Calculated properties

We ran Stillinger-Weber (force field) on CdZnSSe (I2<sub>1</sub>2<sub>1</sub>2<sub>1</sub>) and found that its cell volume per atom is 24 A^3/atom.
We ran PET-MAD-S 1.6 (machine-learned potential) on ordered Si<sub>0.5</sub>Ge<sub>0.3</sub>Sn<sub>0.2</sub> (Imm2) and found that its cell volume per atom is 24 A^3/atom.
We ran rev-vdW-DF2 on chromium silicon tritelluride (R-3) and found that its cell volume per atom is 27 A^3/atom.
When rutile tin(IV) oxide (P4<sub>2</sub>/mnm) is calculated with PBEsol, the cell volume per atom is 12 A^3/atom. As measured, it has a volume of 11.91 Å³/atom (diffraction).
When Pt2NiAgAl4 (Amm2) is calculated with r2SCAN, the cell volume per atom is 14 A^3/atom.
When Sn<sub>3</sub>CSi<sub>12</sub> (P3m1) is calculated with GFN1-xTB (tight binding), the cell volume per atom is 21 A^3/atom.
We ran vdW-DF on InAlO3 (Imma) and found that its cell volume per atom is 11 A^3/atom.
We ran PET-MAD-S 1.6+D3(BJ) (machine-learned potential) on BiSbTe3 (R3m) and found that its cell volume per atom is 34 A^3/atom.